DFT results

We ran r2SCAN meta-GGA on BeZn4S3Te2 (R3m) and found that its min. optical phonon freq. at Γ (imag. as negative) is 35.46 1/cm.
We ran PET-OMAD-S (machine-learned potential) on ZrPt2Cu (I4/mmm) and found that its VRH shear modulus G is 74.50 GPa, its Hill Young's modulus E_H is 198.3 GPa, its C11 is 246.6 GPa, its C12 is 173.9 GPa, its C13 is 155.5 GPa and its C33 is 298.0 GPa.
When Ca2SnSe2S (Imm2) is calculated with DFT-LDA, the polycrystalline shear wave velocity is 2.811 km/s and the Debye characteristic temperature from elastic data is 320.8 K.
We ran HSE06 hybrid DFT on Fr2MoCuI6 (Fm-3m) (at 1 GPa) (remark: not the ground state) and found that its magnetization M is 0.30 μB/atom.
We ran r2SCAN meta-GGA on Y3InO (Pm-3m) and found that its electron-phonon mass enhancement parameter λ is 0.405 and its electron MFP at 300 K is 5.335 nm.
When SiC (Pnnm) is calculated with PET-OMAD-S (machine-learned potential), the mean atomic volume is 10.8 Å³ per atom. Measurements on SiC (R3m) find a volume of 10.35 Å³/atom (diffraction).
When ordered Sr0.8Ca0.2S (I4/mmm) is calculated with DFT-LDA, the calculated E_g (direct) is 2.313 eV.
We ran MACE-MPA-0 (machine-learned potential) on CuAu-ordered In0.5Ga0.5P (P-4m2) (+0.5% uniaxial strain along [001]) and found that its mean atomic volume is 23.8 Å³ per atom.
We ran r2SCAN meta-GGA on Sr3In2O5Se (P4/mmm) and found that its mean atomic volume is 17.4 Å³ per atom.
We ran HSE06 hybrid DFT on In5GaAs6 (P31m) and found that its calculated band gap is 0.48 eV.
When GaBiO4 (Cmmm) is calculated with HISS, the polycrystalline shear wave velocity is 3.430 km/s and the Debye characteristic temperature from elastic data is 507.8 K.
When D022 TaPd3 (I4/mmm) is calculated with EAM (force field), the mean atomic volume is 15.7 Å³ per atom. When it is measured, the volume is 15.01 Å³/atom (diffraction).
When monoclinic disilver carbonate (+1.5% shear strain between [001] and [010]) is calculated with DFT (PBEsol), the min. optical phonon freq. at Γ (imag. as negative) is 17.07 1/cm.
When gadolinium disilicate (C2/m) is calculated with DFT (PBEsol), the largest atomic spin magnetic moment is 6.860 μB.
We ran r2SCAN meta-GGA on Na2CuNbS4 (I-42m) and found that its E_f is -1.05 eV per atom.
We ran r2SCAN meta-GGA on MgZn3O4 (Cmmm) (-2.4% uniaxial strain along [100]) and found that its mean atomic volume is 9.6 Å³ per atom.
We ran PET-OMAD-S (machine-learned potential) on Ga2SSe2 (Cm) and found that its VRH shear modulus G is 17.95 GPa, its Hill Young's modulus E_H is 45.09 GPa, its ν (Hill average) is 0.256, its longitudinal sound speed in the polycrystalline material is 3.416 km/s, its polycrystalline shear wave velocity is 1.957 km/s and its Debye characteristic temperature from elastic data is 226.5 K.
We ran HSE06 hybrid DFT on La3SnO (Pm-3m) (+1.6% biaxial strain in the (001) plane) and found that its mean atomic volume is 26.3 Å³ per atom.
We ran MACE-MPA-0 (machine-learned potential) on EuFeCoP2 (I-4m2) and found that its bulk modulus B_0 is 93 GPa.
When thallium(I) orthovanadate (Imm2) (-1.5% uniaxial strain along [100]) is calculated with DFT (PBEsol), the min. optical phonon freq. at Γ (imag. as negative) is 22.87 1/cm, the mean high-frequency relative permittivity is 5.838 and the long-wavelength index of refraction (isotropic average) is 2.416.
When ordered Ge0.9Si0.1 (R3m) is calculated with BLYP (remark: doubtful: it includes the strain energy of another functional's geometry), the E_f is 0.05 eV per atom.
We ran r2SCAN meta-GGA on Cu2ZrCl6 (R-3) (remark: doubtful) and found that its electron band mass is 1.86 m₀.
When Rh4S3OCl4 (P3m1) is calculated with r2SCAN+rVV10, the mean atomic volume is 18.3 Å³ per atom.
We ran MACE-MPA-0 (machine-learned potential) on W2MoC2Si (Amm2) (remark: without LO-TO splitting) and found that its highest optical phonon frequency at Γ is 576 1/cm.